crystal; space group; system; method; result; lab value
Cs4K2SbP; P-6m2; +1% uniaxial strain along [0001]; HSE06; "calculated smallest direct gap 0.846 eV; energy relative to the unstrained cell 0.222 meV/atom; uniaxial stress, positive in tension 0.160 GPa"; -
Co7Si; #225; -; BEEF-vdW; "density of states within about 0.2 eV of the Fermi level 1.243 states/eV per atom; spin polarisation near the Fermi level -70.74 %; largest spin moment on one atom 1.660 μB"; -
D019 MoCo3; -; -2% uniaxial strain along [1-100]; PBEsol; "lattice constant a 4.973 Å; lattice constant c 4.046 Å; density 10.31 g/cm³; mean distance to the nearest neighbour 2.435 Å; shortest distance from Mo to its first shell of neighbours 2.487 Å; longest distance from Mo to its first shell of neighbours 2.538 Å"; unstrained MoCo3 (P63/mmc): a = 5.125, c = 4.112 Å (diffraction)
CoPt3Ni2V3; Imm2; -; MACE-MPA-0 (machine-learned potential); formation energy -0.02 eV/atom; -